orthorhombic FeCo7 (space group Fmmm), ε_biax = -2% in the (010) plane | EAM (force field) | cell volume per atom 11.1 Å³/atom
rhombohedral CdZnTe2 (space group R3m) | WC | reciprocal of the direction-averaged inverse hole effective mass 0.131 m0
orthorhombic Zn2SnO4 (space group Pbam), ε_biax = +1% in the (001) plane | PET-OMAD-S (machine-learned potential) | cell volume per atom 11.7 Å³/atom
rhombohedral Ca2O (space group R-3m) | PBE+D3 | calculated band gap 0.00 eV
hexagonal TiCu (space group P-6m2), ε_biax = -1.6% in the (0001) plane | MACE-MPA-0 (machine-learned potential) | strain energy Es 5.141 meV/atom | mean in-plane normal stress in the tension-positive convention -3.713 GPa
alpha-PbO2-type TiO2, +0.8% strain applied along the [001] axis | LAK | cell volume per atom 10.5 Å³/atom [lab value: unstrained TiO2 (P42/mnm): volume = 10.38 Å³/atom (diffraction)]
Ga2AlAs3 (space group P3m1) | PET-OMat-S (machine-learned potential) | lowest q = 0 optical phonon frequency ν_opt (minus sign if imaginary) 54.72 cm⁻¹
trigonal KBa2Bi3O9 (space group P-3m1) | DFT (PBEsol) | heat of formation -1.72 eV per atom
tetragonal Ca2TiSnO6 (space group P4/mmm) | SevenNet-l3i5 (machine-learned potential) (remark: without LO-TO splitting) | top zone-centre optical mode 788 cm⁻¹
monoclinic BaPd2As2 (space group C2/m) | PET-OMat-S (machine-learned potential) | cell volume per atom 21.8 Å³/atom
trigonal AlInGa2O6 (space group P-3m1) | DFT (PBEsol) | conduction-band effective mass 0.24 m0
monoclinic GaScN2 (space group C2/m) | PET-OMAD-S (machine-learned potential) | cell volume per atom 10.4 Å³/atom
orthorhombic Ca4AuMnO6 (space group Cmcm) | PBE+U | unit-cell parameter a 12.24 Å | lattice constant b 5.267 Å | c 10.59 Å
15R-ZnS (space group R3m) | PET-OMat-S+D3(BJ) (machine-learned potential) | cell volume per atom 19.5 Å³/atom [lab value: volume = 19.85 Å³/atom (15-layer polytype, diffraction)]
CdS (space group P63mc), on the lattice of CdSe | DFT (PBE) (remark: without LO-TO splitting) | top zone-centre optical mode 232 cm⁻¹ [lab value: CdS (F-43m): highest zone-centre phonon = 246 cm⁻¹ (film, 4.1 nm, 100 K, in situ resonant Raman)]
AgInS2 (space group P63/mmc) | DFT (PBEsol) | heat of formation -0.35 eV per atom
HfZrO4 (space group C2/m), C2/m order with 75% unlike pairs | DFT (PBEsol) | cell volume per atom 14.1 Å³/atom
hexagonal Zn4Ga2O7 (space group P6_3/mmc), +1.5% strain applied along the [11-20] axis | DFT (PBEsol) | unit-cell parameter a 3.191 Å | c 32.85 Å | theoretical density 5.812 g cm⁻³ | mean nearest-neighbour distance 1.957 Å | minimum first-shell coordination distance d_min of Ga 1.852 Å | longest Ga bond length in the first coordination shell 2.095 Å
tetragonal Na2CdSnTe4 (space group I-42m) | DFT (PBEsol) | unit-cell parameter a 8.199 Å | c 7.084 Å | theoretical density 5.492 g cm⁻³ | mean nearest-neighbour distance 2.953 Å
orthorhombic LuGaSn (space group Imma), P = 1.5 GPa | PBE+D3(BJ) | cell volume per atom 22.1 Å³/atom
monoclinic HfZrNbN3 (space group P2_1/m) | DFT-LDA | calculated band gap 0.00 eV
Bi3SbS3Te3, sheet, +2% biaxial strain in its plane | PBE+D3 (remark: doubtful) | VBM depth below vacuum 5.62 eV
orthorhombic Zr2SnSiO8 (space group Pmmm) | DFT (PBE) (remark: doubtful: it includes the strain energy of another functional's geometry) | heat of formation -2.59 eV per atom
rocksalt HgTe (space group Fm-3m) | DFT (PBE) | C44 13.89 GPa | Poisson's ratio (Hill) 0.344 | longitudinal sound velocity vl (polycrystalline) 2.707 km s⁻¹ | speed of sound (shear waves, polycrystal) 1.319 km s⁻¹ | Debye temperature from elastic constants 143.8 K [lab value: HgTe (F-43m): Poisson's ratio = 0.344 (isotropic average of measured elastic constants), longitudinal speed of sound = 2.76 km/s (298 K); HgTe (sphalerite, F-43m): Debye temperature = 144 K (0 K)]